First-principles data

Q: What does PET-MAD-S 1.6 (machine-learned potential) give for orthorhombic Cu$_{6}$InBi (Pmm2, No. 25) (biaxial ε$_{∥}$ = +1.5%, (001) plane)?
A: The volume is 15 Å³ per atom.

Q: What does GGA-PBE give for trigonal PbGe$_{2}$Se$_{3}$ (P-3m1, No. 164) (biaxial ε$_{∥}$ = +0.8%, (0001) plane)?
A: The volume is 25 Å³ per atom.

Q: What does PBE+D3(BJ) give for trigonal TiVCl$_{6}$ (P-31m, No. 162) (under uniaxial strain of -0.8% in the [0001] direction)?
A: The volume is 23 Å³ per atom.

Q: What does PET-OMat-S (machine-learned potential) give for L11 PtPd (biaxial ε$_{∥}$ = -2%, (0001) plane)?
A: The volume is 15 Å³ per atom.

Task: estimate the GGA-PBE result for CsScHf2O6 (Amm2).
Answer: volume 15 Å³ per atom

Q: What does GGA-PBE give for LaLu2TiO6 (P3m1)?
A: The volume is 13 Å³ per atom.

Q: What does PET-OMat-S (machine-learned potential) give for rhombohedral ZnNi$_{3}$O$_{4}$ (R-3m, No. 166) (biaxial ε$_{∥}$ = -2%, (0001) plane)?
A: The volume is 9 Å³ per atom.

Task: estimate the GGA-PBE result for CuCo2AlO4 (C2/m) (-1.5% biaxial strain in the (001) plane).
Answer: volume 10 Å³ per atom

Q: What does GGA-PBEsol give for tetragonal TaSbO$_{5}$ (I4mm, No. 107)?
A: The volume is 18 Å³ per atom.

Q: What does GGA-PBEsol give for tetragonal NbVO$_{4}$ (I4$_{1}$md, No. 109)?
A: The volume is 11 Å³ per atom.

Task: estimate the GFN1-xTB (tight binding) result for monoclinic Ti$_{5}$CN$_{4}$ (C2/m, No. 12).
Answer: volume 9 Å³ per atom

Task: estimate the r²SCAN result for NiCO3 (R-3c) (no spin).
Answer: volume 9 Å³ per atom
Experiment gives NiCO3 (R-3c) a volume of 8.98 Å³/atom (diffraction).

Q: What does GGA-PBE give for inverse perovskite strontium lithium hydride (Pm-3m, No. 221)?
A: The volume is 11 Å³ per atom.

Task: estimate the PET-OMat-S (machine-learned potential) result for tetragonal Si$_{2}$CGe (I-42d, No. 122) (biaxial ε$_{∥}$ = +1.5%, (100) plane).
Answer: volume 15 Å³ per atom

Task: estimate the GFN1-xTB (tight binding) result for tetragonal In$_{5}$Ga$_{3}$N$_{8}$ (P-4, No. 81) (biaxial ε$_{∥}$ = +1%, (001) plane).
Answer: volume 16 Å³ per atom

Q: What does GGA-PBE give for Mg2Sn2Se3Te3 (Cm)?
A: The volume is 30 Å³ per atom.

Q: What does GGA-PBE give for Pt2TlS3 (P-3m1) (-0.75% biaxial strain in the (0001) plane)?
A: The volume is 23 Å³ per atom.

Task: estimate the GGA-PBE result for orthorhombic Pb$_{4}$Ti$_{2}$Sb$_{2}$O$_{13}$ (Imm2, No. 44).
Answer: volume 14 Å³ per atom

Q: What does Stillinger-Weber (force field) give for trigonal Cd$_{6}$S$_{5}$Se (P3m1, No. 156) (biaxial ε$_{∥}$ = +0.8%, (10-10) plane)?
A: The volume is 26 Å³ per atom.

Q: What does PET-OMat-S (machine-learned potential) give for trigonal Ta$_{2}$NbVC$_{2}$ (P3m1, No. 156)?
A: The volume is 13 Å³ per atom.

Task: estimate the r²SCAN result for cubic cadmium phosphide (Cd$_{3}$P$_{2}$) (Ia-3, No. 206).
Answer: volume 24 Å³ per atom
Experimentally, Cd3P2 (Pn-3m) has a volume of 22.25 Å³/atom (diffraction).

Task: estimate the PBE+U result for orthorhombic Sr$_{2}$GdMn$_{3}$O$_{7}$ (Pmmm, No. 47).
Answer: volume 14 Å³ per atom

Task: estimate the PBE+U result for monoclinic CdFe$_{2}$Al$_{2}$O$_{7}$ (C2/c, No. 15).
Answer: volume 13 Å³ per atom

Q: What does AM05 give for AlB2-type zirconium diboride (biaxial ε$_{∥}$ = -3.6%, (0001) plane)?
A: The volume is 10 Å³ per atom.
When unstrained ZrB2 (P6/mmm) is measured, the volume is 10.18 Å³/atom (diffraction).